Computed values

TlInSeTe [Ima2] ((010) in-plane biaxial strain of +2%) was studied in HSE06@PBE, where its theoretical smallest direct gap equals 0.871 eV.
When unstrained SiC (3C, F-43m) is measured, the smallest direct gap is 6.0 eV (298 K). 4H-SiC [P63mc] ((0001) in-plane biaxial strain of +0.8%) was studied in HSE06@PBE, where its theoretical smallest direct gap equals 4.421 eV.
Within DFT-PBE, Mg2CdZnSe4 [Pm] (-2% uniaxial strain along [100]) is found to have a theoretical smallest direct gap of 1.575 eV.
Zn2SnSiO6 [R3] ((0001) plane strained biaxially by +3%, remaining dimensions unchanged) was studied in HSE06@PBE, where its theoretical smallest direct gap equals 3.458 eV.
Within PBE+D3(BJ), Mo4SSe7 [P3m1] (-0.5% biaxial strain in the (0001) plane) is found to have a theoretical smallest direct gap of 1.045 eV.
Within GW (G0W0@PBE), rock-salt MgS [Fm-3m] is found to have a theoretical smallest direct gap of 5.035 eV.
A sheet of HfPtSSe3 (+3% biaxial strain in its plane) was studied in DFT-PBEsol, where its theoretical smallest direct gap equals 1.056 eV.
Experiment gives unstrained HfO2 (monoclinic, P21/c) a smallest direct gap of 5.61 eV (powder, 300 K, diffuse reflectance). monoclinic HfO2 (under uniaxial strain of +0.8% in the [010] direction) was studied in HSE06+D3(BJ), where its theoretical smallest direct gap equals 5.723 eV.